r2SCAN run on CsRb2Cu3V2O8 (No. 166) finished: volume = 18.1 Å³ per atom
LAK run on Ca13Cd4O17 (No. 123) finished: theoretical band gap = 1.81 eV
r2SCAN run on tetragonal ZnP2 finished: net magnetic moment = 0.00 μB per atom
r2SCAN run on NaLi3WO5(010) slab (No. 2) (remark: may be polar) finished: surface energy = 0.90 J/m²
r2SCAN run on WMo2Se6 (Cmcm) finished: bulk modulus = 36 GPa
r2SCAN run on Y6MoSb2 (No. 189) finished: net magnetic moment = 0.09 μB per atom
r2SCAN run on Ti4GaN2(130) slab (No. 63) finished: work function = 3.83 eV
r2SCAN run on LaLuO3(010) slab (No. 62) finished: surface energy = 1.18 J/m²
r2SCAN run on Sc3HgC (Pm-3m) finished: largest atomic moment = 0.08 μB, magnetisation = 0.08 T, size of the spin polarisation at Fermi level = 58 %, lead of parallel spins over the best other order = 5 meV per magnetic atom
r2SCAN+rVV10 run on InSn2Bi(001) slab (No. 59) finished: work function = 4.08 eV
r2SCAN+D4 run on Si2Te3I2 (P-4) finished: shear modulus = 4 GPa, Young's modulus = 9 GPa
HSEsol run on Al31Sn16BiTe16 (No. 3) finished: volume = 29.8 Å³ per atom
r2SCAN run on LuCoSi(102) slab (No. 62) finished: surface energy = 1.74 J/m²
a hybrid's calculation of manganese's light (HSE06 ΔSCF on r2SCAN+U's structure, scaled to measurement) run on MgZnSiO4 (No. 62) finished: energy of Mn²⁺'s emission = 1.95 eV
r2SCAN+U+rVV10 run on ilmenite-type TiSnO3 (R-3) finished: bulk modulus = 44 GPa [expt.: bulk modulus = 23 GPa (synchrotron powder diffraction in a diamond anvil cell to 19 GPa)]
HSE06 run on HgF2 (No. 186) finished: theoretical least direct gap = 2.55 eV, theoretical band gap with spin-orbit coupling = 2.24 eV
r2SCAN run on Cs2O (No. 58) finished: net magnetic moment = 0.00 μB per atom
r2SCAN run on Hf2Zr6N(01-18) slab (No. 164) finished: surface energy = 1.89 J/m²
r2SCAN run on BaSi2O5 (No. 64) finished: volume = 11.2 Å³ per atom [expt.: BaSi2O5 (Pnma): volume = 15.05 Å³/atom (diffraction)]
HSE06 run on YGa8Al7As16 (I-42m) finished: density = 4.48 g/cm³, energy above competing phases = 71 meV/atom
HSE06 run on ZnPSe2S (C2/m) finished: theoretical band gap = 2.50 eV
r2SCAN run on Nb3IrAl2(21-30) slab (No. 191) finished: surface energy = 2.38 J/m²
r2SCAN+rVV10 run on K4MgS3 (No. 20) finished: net magnetic moment = 0.00 μB per atom
r2SCAN+rVV10 run on CsTi6GaSi9Te2 (No. 115) finished: density = 5.03 g/cm³, cohesive energy = 4.95 eV/atom, states at Fermi level = 0.267 per eV per atom